Calculations on Y3Ni4In7 [C2/m] with DFT-r2SCAN yield a volume of 20.1 Å³ per atom.
With DFT-r2SCAN, we obtain for Rh2SiAs [Pmn21] a volume of 14.7 Å³ per atom.
With DFT-r2SCAN, we obtain for La2Y [P-3m1] a volume of 36.9 Å³ per atom.
With r²SCAN+U, we obtain for Y2NpO6 [Immm] a volume of 12.5 Å³ per atom.
With DFT-r2SCAN, we obtain for Fe2NiAl [P4/mmm] a volume of 11.8 Å³ per atom.
Calculations on C22H24N2O8 [No. 2] with r²SCAN+rVV10 yield a volume of 8.9 Å³ per atom.
Calculations on TiVAl [C2/m] with DFT-r2SCAN yield a volume of 15.7 Å³ per atom.
With DFT-r2SCAN, we obtain for Ga6V5Hf [No. 65] a volume of 15.0 Å³ per atom.
With DFT-r2SCAN, we obtain for SnPd3Mg2 [No. 65] a volume of 16.5 Å³ per atom.
Calculations on C21H19N3O4 [No. 1] with r²SCAN+rVV10 yield a volume of 9.2 Å³ per atom. In the lab, it shows a volume of 9.62 Å³/atom (113 K, diffraction).
With DFT-r2SCAN, we obtain for ZnCu4Ir [No. 65] a volume of 12.3 Å³ per atom.
With DFT-r2SCAN, we obtain for Sc5IrZn4 [P4/mmm] a volume of 18.1 Å³ per atom.
With r²SCAN+U, we obtain for NiCo3P4O16 [No. 6] a volume of 10.9 Å³ per atom.
Calculations on In6PtRh5 [No. 65] with DFT-r2SCAN yield a volume of 16.6 Å³ per atom.
Calculations on Rh5BaSi3 [No. 63] with DFT-r2SCAN yield a volume of 16.9 Å³ per atom.
With DFT-r2SCAN, we obtain for Os4Gd3Ge13 [No. 223] a volume of 18.6 Å³ per atom.
Calculations on Pd4Ca2GeSb3 [No. 115] with DFT-r2SCAN yield a volume of 21.6 Å³ per atom.
With DFT-r2SCAN, we obtain for ZnPtSr2N [No. 11] a volume of 22.2 Å³ per atom.
Calculations on NpN2 [No. 225] with DFT-r2SCAN yield a volume of 11.9 Å³ per atom. As measured, NpN2 (Fm-3m) has a volume of 12.57 Å³/atom (298 K, diffraction).
With DFT-r2SCAN, we obtain for VTiS3 [No. 11] a volume of 17.6 Å³ per atom.
Calculations on WNb2NaO8 [No. 2] with r²SCAN+U yield a volume of 11.9 Å³ per atom.
With DFT-r2SCAN, we obtain for PtIrHf [No. 63] a volume of 16.8 Å³ per atom.
Calculations on GdAsO [No. 44] with DFT-r2SCAN yield a volume of 19.1 Å³ per atom.
Calculations on Cu2RbCs3F9 [No. 164] with DFT-r2SCAN yield a volume of 17.3 Å³ per atom.